First-principles data

r2SCAN+rVV10 gives LiCuSiS3 in P42/mnm an energy of formation of -0.7 eV per atom.
DFT-r2SCAN gives WTaZr2C4 in R-3m an energy of formation of -0.7 eV per atom.
DFT-r2SCAN gives Ti2Sc3Ge3 in Pnma an energy of formation of -0.7 eV per atom.
DFT-r2SCAN gives VS in Imm2 an energy of formation of -0.9 eV per atom. As measured, VS (phase not stated) has a formation enthalpy of -188 kJ/mol (298 K).
DFT-r2SCAN predicts that Rb4Fe16GeTe19 in C2 has an energy of formation of -0.3 eV per atom.
DFT-r2SCAN gives GeSi5N8 in Cc an energy of formation of -1.1 eV per atom.
DFT-r2SCAN gives δ-NiIn in Pm-3m an energy of formation of -0.1 eV per atom. When NiIn (P6/mmm) is measured, the formation enthalpy is -47.35 kJ/mol, or -0.2454 eV/atom (298.15 K, experimental value quoted from Schmid).
DFT-r2SCAN gives Sr6AlZr2Ge2TaO18 in I4/m an energy of formation of -3.2 eV per atom.
r2SCANh gives Sc6Nb2C7 in Fm-3m an energy of formation of -0.7 eV per atom.
DFT-r2SCAN gives TlMgHgNbO6 in R3 an energy of formation of -1.9 eV per atom.
r2SCAN+rVV10 gives Zn2Mg7As2Te6 in P-4m2 an energy of formation of -0.8 eV per atom.
vdW-DF-cx gives Sc2ON2H2 in P-3m1 an energy of formation of -1.6 eV per atom.
DFT-PBEsol predicts that Cu3La2Sr4Ba6O6N6 in Fmmm has an energy of formation of -1.6 eV per atom.
r2SCAN+rVV10 gives BiCa2I in C2/c an energy of formation of -1.4 eV per atom.
r2SCAN+rVV10 predicts that In3Au7Pd8 in Amm2 has an energy of formation of -0.4 eV per atom.
DFT-r2SCAN gives AgCuBeGeS4 in I-4 an energy of formation of -0.6 eV per atom.
r2SCAN+rVV10 gives PdCs8I6 in I4/mmm an energy of formation of -1.4 eV per atom.
DFT-r2SCAN gives Pt2BaO4 in P-1 (without spin polarization) an energy of formation of -1.3 eV per atom.
DFT-r2SCAN gives Zr2ScAs3 in P4/nmm an energy of formation of -1.4 eV per atom.
DFT-r2SCAN predicts that Bi14Au14Ba13 in R-3m has an energy of formation of -0.9 eV per atom.
DFT-r2SCAN gives NiBO3 in R-3 an energy of formation of -1.8 eV per atom.
DFT-r2SCAN gives SrIr2Si2 in P4/nmm an energy of formation of -0.9 eV per atom.
DFT-HSE06 gives Sr3Ge7Si5O27 in P1 an energy of formation of -2.4 eV per atom.
r2SCAN+rVV10 gives Cs2MgZnAs2 in P-4m2 an energy of formation of -0.7 eV per atom.
DFT-PBEsol predicts that KZr2O2N in P63mc has an energy of formation of -2.4 eV per atom.
DFT-r2SCAN predicts that YOI in P4/nmm has an energy of formation of -3.0 eV per atom.
DFT-r2SCAN gives Pt56IrCo15 in C2/m an energy of formation of -0.1 eV per atom.
DFT-r2SCAN gives Hf8Cu5Pb2 in Cmmm an energy of formation of -0.1 eV per atom.
DFT-r2SCAN gives Ba2Sr2Be2(CN2)3N2 in P4/mbm an energy of formation of -1.0 eV per atom.
r2SCAN+rVV10 predicts that Ag6Ba5C32 in P-3m1 has an energy of formation of -0.1 eV per atom.
r2SCAN+rVV10 predicts that NH4Mo6S12·3NH3 in P1 has an energy of formation of -0.7 eV per atom.
DFT-r2SCAN predicts that RuCo3Ta2 in P63/mmc has an energy of formation of -0.1 eV per atom.